Simulation summary

formula & symmetry & case & experimental value & method & result \\
\hline
orthorhombic ZrSi$_2$O$_6$ & #21 & +1% axial strain in the [100] direction & - & DFT (PBE) & cell volume per atom 17 Å3/atom \\
CaBaZr$_2$O$_6$ & Amm2, orthorhombic & - & - & DFT (PBE) & energy relative to the P4/mmm phase -28.81 meV atom⁻¹ \\
Cd2FeV2O8 & Cmce & - & - & r2SCAN meta-GGA & net magnetic moment μ 0.3 μB/atom \\
rhombohedral VHfGe$_2$ & #166 & - & - & DFT (PBEsol) & net magnetic moment μ 0.1 μB/atom \\
monoclinic Mn$_3$Cu$_9$Gd$_2$P$_7$ & #6 & - & Mn3Cu9Gd2P7 (P-6): volume 14.43 Å³/atom (173 K, diffraction) & PBE+U & cell volume per atom 14 Å3/atom \\
wurtzite BeS & P63mc & - & - & DFT (PBE) & effective mass of electrons 0.43 m_e \\
ZrTiVN3 & P-3m1 & P-3m1 order with 0% unlike pairs & - & PET-OMAD-S (machine-learned potential) & ΔE$_f$ -1.7 eV per atom \\
HfNi2Si2 & I4/mmm & - & - & r2SCAN+rVV10 & DOS within ~0.2 eV of E$_F$ 0.483 states/eV per atom \\
gamma-phosphorus(V) nitride & #44 & +1.2% (001) biaxial strain & - & PBE0@PBE & calculated minimum direct band gap 5.255 eV \\
monoclinic SnCd$_2$Li$_4$GeS$_8$ & #6 & P = 0.5 GPa & - & PBE0@PBE & calculated band gap 3.9 eV \\
monoclinic TiZrGeSi$_3$ & #5 & - & - & PET-OMat-S (machine-learned potential) & cell volume per atom 16 Å3/atom \\
cubic SnMg$_4$SiO$_8$ & #216 & - & - & HSE06@PBE & calculated minimum direct band gap 4.982 eV \\